First-principles data

compound  space group  case  lab value  theory  result
Sn<sub>2</sub>TeSe<sub>6</sub>  P-31m  fixed Sn<sub>2</sub>TeS<sub>6</sub> cell  -  rev-vdW-DF2  elastic constant C<sub>33</sub> 66.96 GPa; elastic constant C<sub>44</sub> 19.76 GPa; Poisson's ratio (Hill) 0.329
low-temperature monoclinic barium bismuthate  P2<sub>1</sub>/c  -  volume 16.36 Å³/atom (diffraction)  DFT-r2SCAN  atomic volume 16.6 Å³/atom
RuIr  P-3m1  -3% (0001) biaxial strain  -  vdW-DF  Fermi-surface average of v<sub>F</sub> 5.007 10⁵ m/s; E<sub>strain</sub> 50.72 meV per atom; average in-plane stress (tensile positive) -20.16 GPa
CsBe<sub>4</sub>Sb<sub>3</sub>  P4/mmm  -  -  r2SCAN+D4  near-Fermi-level density of states (DOS, window half-width ≈ 0.2 eV) 0.043 states/eV per atom
C4H4TlI3N2  P-1  +0.75% uniaxial strain along [010]  -  HSE06+D3(BJ)  theoretical direct band gap 2.970 eV; reciprocal of the direction-averaged inverse hole effective mass 2.413 mₑ
simple hexagonal Si  P6/mmm  started as P6/mmm  Si (Fd-3m): volume 20.02 Å³/atom (300 K, diffraction)  DFT-HSE06  atomic volume 14.7 Å³/atom
NaAgO2  Cmcm  -  -  r2SCAN0  theoretical energy band gap 3.05 eV
CoCu  Pm-3m  -  -  DFT (LDA)  near-Fermi-level density of states (DOS, window half-width ≈ 0.2 eV) 0.881 states/eV per atom; Fermi-surface average of v<sub>F</sub> 3.208 10⁵ m/s; spin polarisation near the Fermi level -72.32 %; max. atomic spin moment m<sub>s</sub> 1.373 μB
CoNi<sub>4</sub>  I4/m  applied [110]–[001] shear of +4.5%  -  PBEsol+DMFT  largest long-lived d-shell local moment in the paramagnetic state 1.252 μB; largest unscreened (instantaneous) d-shell local moment 1.742 μB; QP mass enhancement 2.575
Zr<sub>2</sub>HfS<sub>2</sub>Se<sub>4</sub>  P3m1  +0.75% (0001) biaxial strain  -  DFT-HSE06  threshold energy for strong absorption (10 per micrometer) 2.122 eV; reflectivity at 589 nm 36.84 %; refractive index at 589 nm 4.039; extinction coefficient κ (λ = 589 nm) 0.433; refractive index at 193 nm 2.371; extinction coefficient κ (λ = 193 nm) 1.966
TaPt<sub>3</sub>Se<sub>8</sub>  C2/m  at 4 gigapascals  -  r2SCAN+D3(BJ)  near-Fermi-level density of states (DOS, window half-width ≈ 0.4 eV) 0.304 states/eV per atom
TaW<sub>3</sub>Cu<sub>2</sub>  Cmmm  uniaxial strain ε = -3% along [010]  -  DFT-r2SCAN  atomic volume 14.8 Å³/atom
CoNiAl3  Imm2  +1% biaxial strain in the (100) plane  -  DFT-PBEsol  near-Fermi-level density of states (DOS, window half-width ≈ 0.2 eV) 0.621 states/eV per atom; E<sub>strain</sub> 2.061 meV per atom; average in-plane stress (tensile positive) 2.603 GPa
Rh<sub>4</sub>Zn<sub>3</sub>Sb  I4/mmm  -  -  DFT-r2SCAN  atomic volume 14.1 Å³/atom
tetragonal perovskite strontium stannate  -  -  -  mBJ  threshold energy for strong absorption (10 per micrometer) 5.186 eV; reflectivity at 589 nm 8.769 %; refractive index at 589 nm 1.841; extinction coefficient κ (λ = 589 nm) 0.000; refractive index at 193 nm 2.059; extinction coefficient κ (λ = 193 nm) 0.215
Mg<sub>2</sub>AgAlTe<sub>4</sub>  I-42m  -  -  DFT-PBEsol  theoretical direct band gap 1.665 eV
NbMo  Pm-3m  uniaxial strain ε = -1% along [110]  -  DFT-PBEsol  near-Fermi-level density of states (DOS, window half-width ≈ 0.2 eV) 0.566 states/eV per atom; Fermi-surface average of v<sub>F</sub> 8.618 10⁵ m/s; E<sub>strain</sub> 1.202 meV per atom; uniaxial stress (tension positive) -2.272 GPa
Ag<sub>7</sub>In  Fmmm  -  -  DFT-r2SCAN  θ<sub>D</sub> from the mean sound velocity 207.5 K
Al<sub>4</sub>NP<sub>2</sub>Sb  Pm  -  -  optPBE-vdW  near-Fermi-level density of states (DOS, window half-width ≈ 0.2 eV) 0.143 states/eV per atom
NiWP<sub>2</sub>  P6<sub>3</sub>/mmc  -  -  DFT (LDA)  formation energy -0.59 eV atom⁻¹
FeIr<sub>3</sub>  Pm-3m  uniaxial strain ε = -0.8% along [001]  -  PBEsol+SOC  magnetic moment per atom 0.00 μ_B/atom
Ca<sub>3</sub>PbH<sub>2</sub>  Cmcm  -  -  DFT-PBEsol  polycrystalline shear modulus in the Voigt-Reuss-Hill approximation 25.35 GPa; modulus of elasticity (Hill average) 61.82 GPa; Poisson's ratio (Hill) 0.219; polycrystalline longitudinal sound velocity 4.090 km/s; shear sound speed (polycrystalline) 2.452 km/s; θ<sub>D</sub> from the mean sound velocity 289.9 K
TiSn<sub>3</sub>S<sub>7</sub>Te  P3m1  -  -  vdW-DF3-opt2  near-Fermi-level density of states (DOS, window half-width ≈ 0.4 eV) 0.328 states/eV per atom
simple cubic arsenic  -  -  As (R-3m): volume 21.33 Å³/atom (78 K, diffraction)  r2SCAN+rVV10  atomic volume 19.7 Å³/atom